DFT results

crystal	symmetry	theory	remark	calculated band gap [eV]	expt.
Co$_{4}$MnS$_{8}$	F$\bar{4}$3m	HSE06	-	0.00	-
Mg2Ge3O8	C2/m	DD-r2SCANH with spin-orbit coupling	-	7.01	-
Si$_{3}$As$_{2}$O$_{9}$	P6$_{3}$/m	r2SCAN	-	5.55	-
Mg3ZnTe4	I-42m	DD-r2SCANH with spin-orbit coupling	-	3.36	-
CdIn$_{3}$AsTe$_{4}$	P1	HSEsol	-	1.33	-
Hg$_{3}$P$_{8}$	P$\bar{3}$m1	HSE06	-	1.33	-
inverse Heusler Fe$_{2}$CoGa	-	r2SCAN	-	0.00	-
TlBr$_{2}$	Pnna	HSE06	-	3.01	-
Cu2WSe4	I-42m	HSE06	-	1.96	-
Sn5W8O22	P63/m	HSE06	-	2.37	-
Sr$_{3}$AlAs$_{3}$	Cmce	HSE06	-	1.58	-
CdZnGe2P4	I-4	G0W0 with spin-orbit coupling	-	1.87	-
Ga$_{3}$O$_{3}$N	R$\bar{3}$m	HSE06	-	3.47	-
BaZn$_{2}$O$_{3}$	Immm	HSEsol	-	3.19	-
AlSiCN	P3m1	HSE06	-	4.42	-
Sc4Ru7Ge6	Im-3m	r2SCAN	-	0.00	-
Zr3Ta3N	Fd-3m	r2SCAN	-	0.00	-
Cu$_{3}$Zn$_{4}$Ga	P$\bar{6}$m2	r2SCAN	-	0.00	-
Ba3Au4Ge4	Immm	r2SCAN	-	0.00	-
EuGdCuO$_{4}$	I4mm	r2SCAN+U	-	0.69	-
Gd$_{6}$WO$_{12}$	R$\bar{3}$	HSE06	-	4.39	-
HoY$_{7}$O$_{12}$	I2$_{1}$2$_{1}$2$_{1}$	HSE06	4f levels left out	5.64	-
KScGe$_{2}$O$_{6}$	C2/c	DD-r2SCANH with spin-orbit coupling	-	7.28	-
InAl7N8	Cm	r2SCANh	-	4.55	-
PbNi(BO$_{3}$)$_{2}$	R$\bar{3}$	r2SCAN+U	-	1.91	-
MgGeTeO$_{6}$	P$\bar{3}$1c	HSE06	-	4.78	-
Ag2HgSnTe2Se2	C2	HSE06	-	0.52	-
YBiO3	R3c	DD-r2SCANH with spin-orbit coupling	-	4.50	YBiO3 (defective fluorite-type cubic, Fm-3m): smallest direct gap = 3.6 eV (film, spectroscopic ellipsometry and optical transmission)
Bi$_{2}$Ge$_{3}$O$_{9}$	P6$_{3}$/m	DD-r2SCANH with spin-orbit coupling	-	5.49	-
MgZr$_{8}$	Cmcm	r2SCAN	-	0.00	-
α-ThSi2-type LaSi$_{2}$	I4$_{1}$/amd	r2SCAN	-	0.00	band gap = 0 eV (tetragonal, a metal, no gap)
YGa	Cmcm	r2SCAN	-	0.00	-